Simulation summary

AgLaCaTe3 (010) [No. 11], 8.7 Å thick by HSE12s → computed direct band gap 1.711 eV
Zr3Ti3GaBiSb [P-6] by MACE-MPA-0 (machine-learned potential) → cell volume per atom 20.3 Å3/atom
Ga4Pd3IrY2 [No. 115], substitutional Si impurity at the Ga site (site 2 of 3), sublattice concentration 1/12 by HSE → ΔE_sub -0.06 eV
Ir3W [No. 221], substitutional Ta impurity at the W site, sublattice concentration 1/8 by MS2 → density of states within about 0.4 eV of the Fermi energy 0.688 states/eV per atom
Ta3Ga2N [P4132], P substituting for N, 12.5% P by r2SCAN+SOC (remark: doubtful: the average over energy may be far from the value at the Fermi level itself, and can even change the other way) → density of states within about 0.4 eV of the Fermi energy 0.390 states/eV per atom
Nb2ZrP [No. 63], substitutional Ta impurity at the Nb site, sublattice concentration 1/12 by r2SCAN+SOC → density of states within about 0.4 eV of the Fermi energy 0.469 states/eV per atom
TiSrP2O8 [No. 15], substitutional Cl impurity at the O site (site 4 of 4), 3.12% Cl-doped by r²SCAN → unit-cell parameter a 16.62 Å, b 5.243 Å, cell length c 8.258 Å, mean distance between the dopant and the closest atom 2.039 Å, volume change per atom 2.326 %
BaAsF (010) [No. 12], 4.5 Å thick by rev-vdW-DF2 (remark: doubtful) → density of states within about 0.2 eV of the Fermi energy 0.312 states/eV per atom
Al6Ni3Pt [No. 156] by GGA-PBEsol → minimum optical phonon frequency ω_min at the Γ point (imaginary modes negative) 92.76 cm^-1
Ta7Cr [R-3m] by HISS → density of states within about 0.4 eV of the Fermi energy 0.960 states/eV per atom
ZnZr2Si (010) [No. 38], 5.7 Å thick by rev-vdW-DF2 (remark: doubtful: it includes the strain energy of another functional's geometry) → γ_surf 2.29 J/m2
In2CuAuTe4 [No. 121], substitutional Pb impurity at the Au site, sublattice concentration 1/5 by revTPSS (remark: doubtful: it includes the strain energy of another functional's geometry) → ΔE_sub 0.22 eV
SnI2O6F2 [No. 4] by HSE06+D3 → computed direct band gap 5.124 eV; vs experiment: band gap 4.08 eV
Rb2TeBr6 [I4/m] by HSE → computed direct band gap 3.049 eV
AuMgP (11-20) [No. 156], 10.3 Å thick by HISS+SOC → computed bandgap 0.54 eV
MoNb14Ta [No. 123] by HSE12s → density of states within about 0.4 eV of the Fermi energy 1.167 states/eV per atom
TiSn3Te8 [No. 166] by DFT-LDA → density of states within about 0.4 eV of the Fermi energy 0.660 states/eV per atom
TeS [No. 5] by DFT-LDA (remark: doubtful: it relaxed to a cell whose proportions differ from the given one's by over 8%) → computed bandgap 0.26 eV
PdSe2 [No. 61], substitutional Mn impurity at the Pd site, sublattice concentration 1/8 by PBEsol+DMFT → maximum dynamically screened moment of a d shell in the paramagnetic state 0.629 μB, maximum equal-time d-shell moment 2.032 μB
MgPb3S2Se2 [R3m] by GGA-PBEsol (remark: without LO-TO splitting) → highest phonon wavenumber at q = 0 (without LO–TO splitting) 259 cm^-1
IrSr2Ge [No. 38] by GGA-PBEsol → polycrystalline shear wave velocity 1.731 km s⁻¹, θD from elastic constants 191.5 K
2H-WTe2 [P63/mmc], Al substituting for W, 1 in 8 by rVV10 (remark: doubtful) → ΔE_sub 1.43 eV
Ni2LaGeSb (110) [No. 129], 6.4 Å thick by PET-OMat-S (machine-learned potential) → γ_surf 1.03 J/m2
ZnCd2S2Te (010) [No. 44], 8.4 Å thick by r2SCAN+SOC (remark: doubtful: it includes the strain energy of another functional's geometry) → γ_surf 0.39 J/m2
CsSrCO3F [Amm2], K substituting for Sr, 1 in 4 by WC → M_tot per cell 1 μB, largest single-site spin moment (m_max) 0.119 μB
CuCo2As2O8 [P-1], (001) surface, 18.7 Å film by r²SCAN → electron affinity (EA) 6.30 eV
Ni2PtCo2, (001)-oriented slab, ~8 Å slab cut parallel to {110} of the tetragonal parent structure, with Pd occupying the outermost Co sites by HSE (remark: doubtful) → workfunction 4.20 eV
FeNi3 [No. 123] by PET-OMat-S (machine-learned potential) → cell volume per atom 11.0 Å3/atom; vs experiment: FeNi3 (Pm-3m): volume 11.14 Å³/atom (diffraction)
Pt3HfS2Se6 [No. 8], neutral Se vacancy (site 4 of 6), 24-atom supercell, referenced to the pure elements by optPBE-vdW (remark: doubtful: it includes the strain energy of another functional's geometry) → defect formation enthalpy ΔHf 1.62 eV
MoWTe4 [No. 35] by r2SCAN+rVV10 → unit-cell parameter a 3.553 Å, b 14.52 Å, cell length c 6.122 Å, calculated density 8.311 g cm⁻³, average nearest-neighbor distance 2.719 Å, mean spacing of neighbouring layers 7.260 Å
In2Al3AgSe8 [No. 81] by rVV10 (remark: doubtful: it includes the strain energy of another functional's geometry) → energy relative to the composition-weighted average of AgIn5Se8 and AgAl5Se8 in their P-42m forms -1.783 meV atom⁻¹
AlRuTi4N2 [No. 187] by PET-OMAD-S (machine-learned potential) → elastic tensor component C44 35.57 GPa, polycrystalline Poisson's ratio ν (Hill average) 0.330